Cs3Ag3As2 (cesium silver arsenide) [No. 166] / PET-MAD-S 1.6+D3(BJ) (machine-learned potential) / volume per atom 32.2 Å³/atom
YZn2Ga2 [Fmmm] / r2SCAN meta-GGA / volume per atom 17.9 Å³/atom
MnRuRhSi (manganese ruthenium rhodium silicide) [No. 216] / DFT (PBEsol) / volume per atom 12.7 Å³/atom
FeCo2Ge2 [Pmma] / DFT (PBEsol) / volume per atom 12.3 Å³/atom
BaSr3Ag4As2Sb2 [Cm] / r2SCAN meta-GGA / volume per atom 27.6 Å³/atom
Cu3Ge (copper germanide) [No. 194] / DFT (PBEsol) / volume per atom 12.2 Å³/atom
In5GaSe6 (indium gallium selenide) [No. 8] / PET-OMAD-S+D3(BJ) (machine-learned potential) / volume per atom 26.6 Å³/atom
CdS4SeZn4 [No. 82] / HSE06 hybrid DFT / volume per atom 21.6 Å³/atom
intermetallic UPdGa [No. 189] / MACE-MPA-0 (machine-learned potential) / volume per atom 19.5 Å³/atom
intermetallic HfTiCrIr [No. 139] / AM05 / volume per atom 15.1 Å³/atom
intermetallic VMn2Ga [No. 225] / PET-OMat-S (machine-learned potential) / volume per atom 12.4 Å³/atom; vs observed: volume = 14.15 Å³/atom (diffraction)
intermetallic SrPdAl3 [No. 107] / MACE-MPA-0 (machine-learned potential) / volume per atom 21.1 Å³/atom
intermetallic Ag5AuSn2 [No. 38] / DFT (PBEsol) / volume per atom 18.6 Å³/atom
DyTi2Ga4 [I4/mmm] / DFT (PBEsol) / volume per atom 17.1 Å³/atom
BiSiTe3 [No. 162] / vdW-DF-C09 / volume per atom 32.8 Å³/atom
YMn3Al3GaO12 [R-3] / r2SCAN+rVV10 (remark: not the ground state) / volume per atom 9.3 Å³/atom
AlGa3Mg4Se6Te4 [No. 8] / BEEF-vdW / volume per atom 27.5 Å³/atom
CdHgZn2S3Se [Cm] / vdW-DF-cx / volume per atom 23.5 Å³/atom
MoCoP [Pnma] / SevenNet-l3i5 (machine-learned potential) / volume per atom 12.2 Å³/atom
intermetallic AuAl8 [No. 139] / r2SCAN meta-GGA / volume per atom 15.9 Å³/atom
intermetallic Ni6Fe4CoPt [No. 1] / EAM (force field) / volume per atom 11.2 Å³/atom
intermetallic Y3Ga [No. 65] / r2SCAN meta-GGA / volume per atom 28.4 Å³/atom
corundum-type Mg4Ta2O9 [P-3c1] / r2SCAN meta-GGA / volume per atom 10.7 Å³/atom; vs observed: volume = 10.82 Å³/atom (diffraction)
intermetallic ScMo2Al2In2 [No. 44] / DFT (PBEsol) / volume per atom 18.0 Å³/atom
Ni3Sn-type Pt3U / r2SCAN meta-GGA (remark: doubtful) / volume per atom 17.8 Å³/atom; vs observed: volume = 17.62 Å³/atom (diffraction)
intermetallic Mg2Pd5Al [No. 55] / EAM (force field) (remark: doubtful: it relaxed to a cell whose proportions differ from the given one's by over 8%) / volume per atom 16.3 Å³/atom
γ-MnO2 [No. 12] / r2SCAN+rVV10 (remark: not the ground state) / volume per atom 9.5 Å³/atom; vs observed: volume = 9.73 Å³/atom (diffraction)
Nb3Mo2CrN6 [C2/m] / DFT (PBEsol) (remark: not the ground state; doubtful) / volume per atom 9.9 Å³/atom
TiP4 (titanium phosphide) [No. 15] / MS0 / volume per atom 17.2 Å³/atom
Al2GaHf3NiPd2 [No. 38] / PET-OMat-S (machine-learned potential) / volume per atom 16.8 Å³/atom
Sc6PtSe2 (scandium platinum selenide) [No. 189] / HSE06 hybrid DFT / volume per atom 20.2 Å³/atom
ZrTiCoGe (zirconium titanium cobalt germanide) [No. 26] / DFT (PBEsol) / volume per atom 15.9 Å³/atom